beta-Ga2O3 in C2/m, Zr substituting for Ga (4-fold site), 1 in 12 | DFT-PBEsol | calculated largest Eg near the Fermi energy 2.160 eV | calculated gap between the highest occupied and lowest unoccupied levels 0.000 eV [observed: undoped Ga2O3 (C2/m): band gap = 4.9 eV (bulk)]
majindeite (Mo3Mg2O8), tin incorporated on the molybdenum sublattice (Sn_{Mo}), sublattice concentration 1/6 | DFT-PBEsol (remark: doubtful: a label or description may not fit the structure that was computed) | density of states N(E) averaged over approximately EF ± 0.4 eV 0.204 states/eV per atom
(311)-oriented RhSr2 surface in No. 225, 10.9 Å thick | HISS | calculated VBM–CBM gap 0.0 eV
(100)-oriented CrMn2GeN surface in No. 140, 7.8 Å thick | DFT-r2SCAN (remark: doubtful) | WF 3.5 eV
AgZrHf in No. 129, gold incorporated on the silver sublattice (Au_{Ag}), sublattice concentration 1/8 | r2SCAN+SOC | density of states N(E) averaged over approximately EF ± 0.4 eV 0.892 states/eV per atom
Sn2NbZrS8 in No. 6, aluminum incorporated on the tin sublattice (Al_{Sn}) (site 2 of 2), sublattice concentration 1/8 | HSE06+D3(BJ) | density of states N(E) averaged over approximately EF ± 0.4 eV 0.149 states/eV per atom
PbAgSm in No. 186 | TM | magnetization M 1.9 μB per atom
Rh6ScAs4 in No. 187, neutral missing rhodium atom (v_{Rh}) (11-fold site), vs. pure elements, 33 atoms/cell | TPSS (remark: doubtful: it includes the strain energy of another functional's geometry) | E_form 0.9 eV
(100)-oriented GaCo3 surface in No. 139, 7.2 Å thick | r2SCAN+rVV10 | calculated VBM–CBM gap 0.0 eV
beta-Nb2C, sodium incorporated on the niobium sublattice (Na_{Nb}), sublattice concentration 1/18 | DFT-PBEsol | substitutional energy 4.3 eV
Ni2Cu2Au5 in No. 44 | EAM (force field) | bulk modulus K 142 GPa
hcp Ru in P63/mmc, (10-11) surface, 6.1 Å film | DFT (LDA) | calculated VBM–CBM gap 0.0 eV [observed: bulk Ru (P63/mmc): band gap = 0 eV (a metal, no gap)]
(11-20)-oriented PdS surface in No. 194, 7.2 Å thick | DFT-r2SCAN | calculated VBM–CBM gap 0.0 eV [observed: bulk PdS (P42/m): band gap = 1.6 eV]
LiScPdGe in F-43m, (110) surface, 8.8 Å film | DFT-r2SCAN | E_surf 1.1 J m⁻²
SnHgCu2S3Te in No. 8, selenium incorporated on the sulfur sublattice (Se_{S}) (site 2 of 2), sublattice concentration 1/12 | DFT-PBEsol | density of states N(E) averaged over approximately EF ± 0.4 eV 0.145 states/eV per atom
Ta6Mg3O11 in No. 164, bromine incorporated on the oxygen sublattice (Br_{O}) (next to 4 Ta), sublattice concentration 1/22 | DFT-PBEsol | substitutional energy 7.1 eV
Ta3WMo2 in Cmmm, (100) surface, 6.9 Å film | DFT-PBEsol | E_surf 3.0 J m⁻²
YK3Cl6 in No. 148 | DFT-HSE06 | calculated largest Eg near the Fermi energy 6.685 eV | calculated gap between the highest occupied and lowest unoccupied levels 6.685 eV
Ac2SiBr2 in No. 164 | N12 | electron effective mass 0.30 m0
(100)-oriented Al3Ru4Mo surface in No. 139, 4.2 Å thick | DFT-r2SCAN | density of states N(E) averaged over approximately EF ± 0.2 eV 1.062 states/eV per atom
(11-20)-oriented hcp Sn surface in No. 194, 10.1 Å thick | DFT-r2SCAN (remark: doubtful: it includes the strain energy of another functional's geometry) | E_surf 0.4 J m⁻² [observed: Sn (I41/amd): mean surface energy = 0.68 J/m² (at the melting point)]
TlHgYMg in No. 216 | DFT-HSE06 (remark: doubtful: it includes the strain energy of another functional's geometry) | heat of formation -0.4 eV/atom
(110)-oriented NbRb2F2Br4 surface in No. 12, 5.9 Å thick | WC (remark: doubtful: a missing or small moment may come from starting with too little spin, or none) | density of states N(E) averaged over approximately EF ± 0.2 eV 0.578 states/eV per atom
In7As5Sb2 in No. 12, sulfur incorporated on the antimony sublattice (S_{Sb}), sublattice concentration 1/4 | DFT-r2SCAN | substitutional energy -1.6 eV
Zn3Sc4Si in No. 166 | DFT-PBEsol | bulk modulus K 88 GPa
Sc6Zr3SO2 in C2/m | r2SCAN+D3(BJ) | calculated VBM–CBM gap 0.0 eV
(101)-oriented Sn2Co2Ca surface in No. 139, 3.9 Å thick | DFT-r2SCAN | WF 4.3 eV
CuCdGaS3 in Cm, (010) surface, 7.7 Å film | HSE12s | ionisation energy 6.2 eV
Sc5C in No. 12 | DFT-PBEsol | mean atomic volume 21 Å³/atom
Sn5Ge7 in No. 115, boron incorporated on the germanium sublattice (B_{Ge}) (site 4 of 4), sublattice concentration 1/14 | r2SCAN+SOC | density of states N(E) averaged over approximately EF ± 0.4 eV 0.127 states/eV per atom
ordered AlP0.25As0.75 in No. 121, antimony incorporated on the phosphorus sublattice (Sb_{P}), sublattice concentration 1/5 | DFT-PBEsol | substitutional energy 1.1 eV
(11-20)-oriented Al2Cu4Ti3 surface in No. 164, 6.4 Å thick | DFT-PBEsol | E_surf 1.9 J m⁻²